First-principles data

K2Mn3Br8 (R-3m) by r2SCAN+U+rVV10, quasi-harmonic to first order => average linear thermal expansion coefficient at 300 K (r2SCAN+U) 22.1 ×10⁻⁶ K⁻¹, mode-averaged Gruneisen parameter ⟨γ⟩ at T = 300 K calculated with r²SCAN+U 1.06, product of volumetric thermal expansion coefficient and isothermal bulk modulus at 300 K (r2SCAN+U) 1.37 MPa/K
rhombohedral ordered MgSe₀.₅S₀.₅ (#166) by r2SCANh => calculated lowest direct bandgap 4.02 eV, theoretical density 3.50 g/cc, energy relative to competing phases 19 meV/atom
Zr3RhO (Cmcm), temperature: 300 by PBEsol => four-phonon scattering fraction for heat-carrying phonons at 300 K (BTE, PBEsol) 5.0 %, PBEsol BTE phonon MFP at 50% thermal conductivity accumulation at 300 K 39.9 nm
tetragonal Pb₄HfTi₃O₁₂ (#107) by HSE06 => calculated electronic band gap 3.4 eV
monoclinic HfZr₅N₆ (#12) by r²SCAN => volume per atom 12 Å^3/atom
MgAl₂O₄ spinel (#227) by r²SCAN => static dielectric constant ε0 8; vs measured: static permittivity = 8.4 (spinel, single crystal, 100 Hz to 100 kHz)
tetragonal Zr₅AlPb₂ (#140), (101) surface plane by r²SCAN => surface formation energy 1.6 J/m²
monoclinic Cu₂ZnSiSe₂S₂ (#5), bands: hse06, direction: fastest, kelvin: 300, field: 100, length: 50 by ensemble Monte Carlo (on r2SCAN's valleys corrected by HSE06) => peak electron drift velocity 1.55 10⁷ cm/s, electric field to reach 90% of the maximum electron drift velocity 27 kV/cm, field Ep at the maximum of the electron velocity-field characteristic 38 kV/cm, drop in electron drift velocity from its peak to its value at twice the peak field 26 %, electron vd (100 kV/cm) 0.99 10⁷ cm/s, mean electron energy ⟨E⟩ (F = 100 kV/cm) 0.487 eV
rhombohedral WSe₂ (#160) by HSE06+D3 => net magnetization 0.0 μ_B/atom
tetragonal GeS₂ (#122) by rev-vdW-DF2 => formation energy from the elements -0.3 eV atom⁻¹; vs measured: GeS2 (P21/c): formation enthalpy = -0.431 eV per atom (at 298 K, by fluorine bomb calorimetry)
orthorhombic CaV₂O(PO₄)₂ (#62) by r2SCAN+U => formation energy from the elements -2.8 eV atom⁻¹
V2O3F3 (P1) by r2SCAN+U => modulus of rigidity 43 GPa, Young's modulus 86 GPa
Zn3Al2Te6 (C2) by r2SCAN+rVV10 => modulus of rigidity 23 GPa, Young's modulus 59 GPa
monoclinic RbNbS₅ (#14) by r2SCANh => calculated lowest direct bandgap 2.27 eV, calculated Eg (with SOC) 2.22 eV, theoretical density 3.19 g/cc, energy relative to competing phases -2 meV/atom
orthorhombic CuAlTeS (#24) by TASK => calculated min. direct gap minus Eg (TASK mGGA) 0.00 eV
tetragonal BaPd₂O₄ (#88) by r²SCAN => theoretical density 6.72 g/cc, energy relative to competing phases 75 meV/atom, atomization energy per atom 4.35 eV atom⁻¹, density of states at the Fermi energy 0.46 per eV per atom
hexagonal Ti₂Ge (#194) by rev-vdW-DF2 => volume per atom 15 Å^3/atom
tetragonal YPt₇Si₂ (#139), (114) surface plane by r2SCAN+rVV10 => surface formation energy 2.1 J/m²
cubic Pb₃Bi (#221) by r2SCAN, with independent particles => optical constant k of the film at 248 nm 2.80, film n at 248 nm 0.41
hexagonal YZrB₄ (#191), (101̄3) surface plane by r²SCAN => surface formation energy 2.6 J/m²
monoclinic LiLa₂NbO₆ (#14) by HSE06 => volume per atom 13 Å^3/atom
cubic Pa₂Os₆B (#225) by r²SCAN => net magnetization 0.0 μ_B/atom
Pt5Zn2Sn (I4/mmm) by r²SCAN => volume per atom 15 Å^3/atom
LiRuIn2 (Fm-3m) by r2SCAN+rVV10 => volume per atom 17 Å^3/atom; vs measured: volume = 16.69 Å³/atom (diffraction)
rhombohedral TiS₂ (#166), (0001) surface plane by r2SCAN+rVV10 => ionization potential (IP) 6.1 eV
MgZn3Se4 (I-42m) by HSE06 with independent particles, at long wavelengths => long-wavelength birefringence in the independent-particle approximation with HSE06 bands 0.000, long-wavelength refractive index (HSE06-IPA) 2.31
spinel ZnGa₂O₄, temperature: 300, grain: 20 by HSE06 => κph at 300 K along the most thermally conductive direction, from the BTE at the HSE06 level 23.34 W/mK, average lattice thermal conductivity without isotope scattering at 300 K from the Boltzmann transport equation using HSE06 23.77 W/mK, fraction of the scattering of heat-carrying phonons arising from four-phonon (4ph) processes in an HSE06 Boltzmann transport calculation at 300 K 4.0 %, Λ50 at 300 K (phonon BTE, HSE06) 182.5 nm, lattice thermal conductivity κa at 300 K (Boltzmann transport, HSE06 hybrid functional) 23.34 W/mK, HSE06 phonon thermal conductivity in the b direction at 300 K from Boltzmann transport theory 23.34 W/mK; vs measured: thermal conductivity = 22.9 W/(m K) (single crystal, 295 K, 2-omega method)
monoclinic Na₃BiMg₂O₆ (#12) by r2SCAN+rVV10 => calculated electronic band gap 2.6 eV
orthorhombic LiVSiO₄ (#63) by r2SCAN+U => net magnetization 0.0 μ_B/atom
tetragonal NaAgGa₂O₄ (#82), (110) surface plane by r²SCAN => surface formation energy 1.2 J/m²
triclinic SrV₂(PO₄)₂F₂ (#1) by r2SCAN+U => theoretical density 3.77 g/cc, energy relative to competing phases 33 meV/atom
monoclinic KBaGdMo₃O₁₂ (#5) by r2SCAN+U, with HSE06's ε∞ => static dielectric constant ε0 10